| crystal | space group | system | measured | functional | remark | result |
|---|---|---|---|---|---|---|
| CsSrPd$_{3}$Sb$_{3}$ | Pmmm, No. 47 | (001) slab | - | r2SCAN+rVV10 | - | WF 1.7 eV |
| GaN: GaN with 1 In, 2 N and 1 Si added, and 2 Ga removed, in charge state +1, structure 960c1d | - | - | - | Our DFT code (PBEsol) | - | E − E$_{initial}$ -2.53 eV |
| MgO: MgO with 1 B and 2 H added, and 1 Mg removed, in charge state +1, structure 4368c2 | - | - | - | Our DFT code (PBEsol) | - | E − E$_{initial}$ -3.44 eV |
| TlGaF$_{6}$ | Pmmm, No. 47 | - | - | r2SCAN | - | electron band mass 0.47 m_e |
| Li5O2Cl | Imm2 | ion: Li, by: vacancy | - | the learned potential PET-MAD (on structures that it relaxed and DFT didn't) | - | Li vacancy migration barrier from a machine-learned potential 0.09 eV; E$_{m}$(V_Li) for 3D percolation (MLIP) 0.52 eV |
| NdRhIn5 | P4/mmm | (112) surface | - | learned potential, on a structure that it relaxed and DFT didn't | - | hydrogen adsorption energy predicted by a machine-learning interatomic potential on a structure optimised by the potential rather than by DFT -0.34 eV; adsorption energy of CH$_{3}$ predicted by a machine-learned interatomic potential on its own optimized structure, with no DFT optimization 0.76 eV; H adsorption energy minus CH$_{3}$ adsorption energy from a machine-learned potential (geometry optimised with that potential, not DFT) -1.10 eV |
| KSrYF$_{6}$ | P$\bar{6}$, No. 174 | - | - | r2SCAN | - | E$_{form}$ -4.1 eV/atom |
| NiTi$_{2}$Te$_{4}$ | C2/m, No. 12 | - | - | r2SCAN+rVV10 | - | E$_{form}$ -0.7 eV/atom |
| CaBe$_{2}$N$_{2}$ | I4/mcm, No. 140 | - | - | HSE06 | - | calculated energy gap 3.7 eV |
| Rb$_{2}$CaMgCl$_{6}$ | P$\bar{3}$m1, No. 164 | - | - | HSE06 | - | calculated direct gap E$_{g}$^dir 6.31 eV |
| GeSi (thickness 0.95 um, dopant conc. 1E+15 cm-3) | - | - | - | PBEsol | - | energy of formation from the binary constituents 14.4 meV per atom |
| ScOsSi | P$\bar{6}$2m, No. 189 | - | - | r2SCAN | - | mean atomic volume 15 A^3/atom |
| K$_{2}$PbP$_{4}$O$_{12}$ | I$\bar{4}$, No. 82 | - | - | r2SCAN | - | E$_{form}$ -2.3 eV/atom |
| La$_{2}$MoO$_{4}$(Te$_{2}$O$_{5}$)(TeO$_{3}$) | Pnma, No. 62 | - | - | r2SCAN+D4 | - | net spin moment 0.0 μ_B/atom |
| GeHFClI model | - | - | - | Quantum ESPRESSO (B86bPBE-XDM) | - | lattice binding energy 60.9 kJ/mol |
| rock salt tin monoarsenide | - | compare: structure | - | RPBE against the same structure | - | E − E$_{ref}$ (RPBE, ref: lower-energy structure in the trial report) 60 meV per atom |
| Rh4P3Te5 | Pm | - | - | r2SCAN | - | net spin moment 0.0 μ_B/atom |
| ReRhPd$_{2}$Pt | P$\bar{3}$m1, No. 164 | - | - | r2SCAN | the magnetic order is undecided | largest atomic magnetic moment 0.28 μB; magnetisation μ$_{0M}$ 0.06 T; modulus of the electron spin polarization P(E$_{F}$) 19 %; energy by which FM order is favored over the best competing order 0.0 meV per magnetic atom |
| tetragonal dimolybdenum boride | I4/mcm, No. 140 | (112) slab | - | r2SCAN+rVV10 | - | WF 4.0 eV |
| caesium lead bromide (CsPbBr$_{3}$) | R$\bar{3}$, No. 148 | - | - | r2SCAN+rVV10 | - | net spin moment 0.0 μ_B/atom |
| YBi$_{2}$O$_{4}$Br | P4/mmm, No. 123 | - | volume 17.10 Å³/atom (diffraction) | r2SCAN | - | mean atomic volume 17 A^3/atom |
| YSF | P63/mmc | - | volume 19.75 Å³/atom (diffraction) | r2SCAN | - | mean atomic volume 20 A^3/atom |
| BaMgGe | P4/nmm, No. 129 | - | - | PBE | - | net spin moment 0.0 μ_B/atom |
| Y$_{10}$Mg$_{11}$In$_{12}$O$_{44}$ | P1, No. 1 | - | - | r2SCAN | - | calculated direct gap E$_{g}$^dir 2.86 eV |